PBE gives Sc3Rh4CoC2 in P4/mbm a lattice constant a of 9.312 Å and a length of lattice vector c of 3.079 Å. r²SCAN gives Ir3PtGe2 in P-6m2, #187 a lattice constant a of 4.252 Å, a length of lattice vector c of 5.600 Å, a density of 17.37 g/cm^3 and an avg. NN distance rNN of 2.560 Å. HSE06 predicts that hexagonal InGaO3 in P63/mmc has a lattice constant a of 3.321 Å, a length of lattice vector c of 12.06 Å, a density of 6.705 g/cm^3, an avg. NN distance rNN of 1.990 Å, a shortest O nearest-neighbour distance of 1.917 Å and a longest O–X distance (X = first-shell neighbor) of 2.187 Å. Experimentally, it has a = 3.31, c = 12.039 Å (diffraction). r2SCAN+D3(BJ) predicts that Zr3S2Se2Te2 in P3m1 (P3m1 order with 21% unlike pairs) has a lattice constant a of 3.722 Å, a length of lattice vector c of 20.32 Å, a density of 5.117 g/cm^3 and an avg. NN distance rNN of 2.695 Å. r²SCAN gives indium antimonide in Cmcm, #63 (biaxial ε∥ = -1%, (100) plane) a lattice constant a of 6.103 Å, a cell length b of 6.104 Å, a length of lattice vector c of 18.24 Å, a density of 6.938 g/cm^3, an avg. NN distance rNN of 2.961 Å and a shortest In nearest-neighbour distance of 3.011 Å. Experimentally, unstrained InSb (F-43m) has a density of 5.78 g/cm³ (300 K). r²SCAN predicts that GeSi3C3 in R3m, #160 (at 10 GPa) has a lattice constant a of 2.942 Å, a length of lattice vector c of 63.78 Å, a density of 4.021 g/cm^3, an avg. NN distance rNN of 1.886 Å, a shortest Ge nearest-neighbour distance of 1.882 Å and a longest Ge–X distance (X = first-shell neighbor) of 2.942 Å. HSE06+D3 gives C16H4Cl4N4 in P-1, #2 (at 2 GPa) a lattice constant a of 5.625 Å, a cell length b of 6.123 Å, a length of lattice vector c of 9.853 Å, a density of 2.021 g/cm^3, an avg. NN distance rNN of 1.312 Å and a shortest H nearest-neighbour distance of 1.079 Å. r²SCAN gives NiZr4Ge in P4/mcc, #124 (at 6 GPa) a lattice constant a of 6.480 Å, a length of lattice vector c of 5.283 Å, a density of 7.429 g/cm^3, an avg. NN distance rNN of 2.698 Å and a mean bond length between the Ge site and its 10 nearest neighbours of 2.786 Å.